Simulation summary

Q: What does DFT-LDA give for hexagonal MoTe₂ (P6̄m2) (under biaxial strain of +2% in the (0001) plane)?
A: The computed bandgap energy is 1.0 eV.
Experimentally, unstrained MoTe2 (2H, P63/mmc) has a band gap of 1.0 eV.

Q: What does r²SCAN give for KRbTl2O2 (Cm) (-1.6% biaxial strain in the (010) plane) (remark: without LO-TO splitting)?
A: The ω_max(Γ) is 377 cm-1.

Task: estimate the r²SCAN result for tetragonal NiCu₄ (I4/m) (cell parameters taken from TiCu₄).
Answer: lowest zone-centre optic mode frequency (negative when imaginary) 135.2 cm-1

Q: What does GGA-PBEsol give for tetragonal RuIrGa₂ (P4/mmm)?
A: The bulk modulus K is 238 GPa.

Q: What does GLLB-SC give for tetragonal MgCdHg₂S₄ (I4̄2m)?
A: The CBM effective mass is 0.16 m0.

Q: What does MEAM (force field) give for orthorhombic MnFe (Cmmm)?
A: The atomic volume is 12 Å^3/atom.

Q: What does r²SCAN give for tetragonal AuCu₂SbS₄ (I4̄2m) (uniaxial strain ε = -1% along [001])?
A: The atomic volume is 21 Å^3/atom.

Q: What does TM give for Y3Sb2Te (P-3m1)?
A: The density of states within about 0.2 eV of the Fermi energy is 0.294 states/eV per atom.

Q: What does MS-PBEl give for VWSe2Te2 (P3m1) (remark: doubtful: it includes the strain energy of another functional's geometry)?
A: The E_form is -0.4 eV per atom.

Task: estimate the r²SCAN result for tetragonal Sr₂Zn₂BiSbF₂ (P4mm).
Answer: E_form -1.9 eV per atom

Task: estimate the GGA-PBEsol result for tetragonal K₂RbPS₄ (I4̄2m).
Answer: lowest zone-centre optic mode frequency (negative when imaginary) 37.90 cm-1, average ε_∞ 3.322, zero-frequency electronic refractive index (directional average) 1.823 and birefringence (n_e − n_o) -0.009

Task: estimate the HSE result for stannite Cu₂CdSiTe₄ (I4̄2m).
Answer: lattice constant a 6.165 angstrom, unit cell dimension c 11.90 angstrom, theoretical density 5.713 g/cm³, average nearest-neighbor distance ⟨d_NN⟩ 2.591 angstrom, shortest Cu nearest-neighbour distance 2.596 angstrom and largest Cu–ligand distance in the first coordination shell 2.596 angstrom
Measurements on Cu2CdSiTe4 (I-42m) find a = 6.12, c = 11.79 Å (tetragonal) and a density of 5.8811 g/cm³ (tetragonal, calculated from X-ray cell).

Q: What does SCAN+rVV10 give for trigonal LaAuZnSb₂ (P3m1)?
A: The atomic volume is 27 Å^3/atom.

Task: estimate the GGA-PBEsol result for tetragonal MgHfZrAg (P4mm).
Answer: room-temperature resistivity 19 μΩ·cm

Task: estimate the vdW-DF3-opt1 result for Mg2C (Fm-3m) (-1.5% biaxial strain in the (001) plane).
Answer: lowest zone-centre optic mode frequency (negative when imaginary) 372.7 cm-1

Task: estimate the PET-MAD-S 1.6 (machine-learned potential) result for orthorhombic Ca₂Ru₄Ge₂AsP (Amm2).
Answer: atomic volume 18 Å^3/atom

Q: What does GGA-PBEsol give for Ruddlesden–Popper Sr₃Ti₂O₇ (I4/mmm)?
A: The static ε_r is 131.
In experiments on it, the static permittivity is 57.9 (ceramic, at 2.5 GHz).

Task: estimate the r2SCANh result for tetragonal TiNI (P4/nmm).
Answer: computed lowest direct band-gap energy E_dir 1.285 eV

Task: estimate the r²SCAN result for orthorhombic MnNi₅ (Cmmm) (remark: without LO-TO splitting).
Answer: ω_max(Γ) 290 cm-1

Q: What does r²SCAN give for monoclinic Zr₄VWN₆ (C2/m) (remark: not the ground state)?
A: The total magnetic moment per atom is 0.2 Bohr magnetons per atom.

Q: What does GGA-PBEsol give for InY2AlN4 (I-4) (remark: doubtful)?
A: The m_h* (harmonic average over directions) is 1.992 m0.

Task: estimate the vdW-DF3-opt1 result for BaC2 (C2/m) (on the lattice of CaC2) (remark: doubtful: a control may not isolate what it is meant to, or may not be quite as described).
Answer: lowest zone-centre optic mode frequency (negative when imaginary) 45.83 cm-1

Task: estimate the PET-MAD-S 1.6 (machine-learned potential) result for Ta4W2Ti3 (P-3m1).
Answer: E_form 0.0 eV per atom

Task: estimate the AFQMC result for tetragonal Sr₂InO₃H (I4mm).
Answer: cohesive energy of the solid 4.418 eV per atom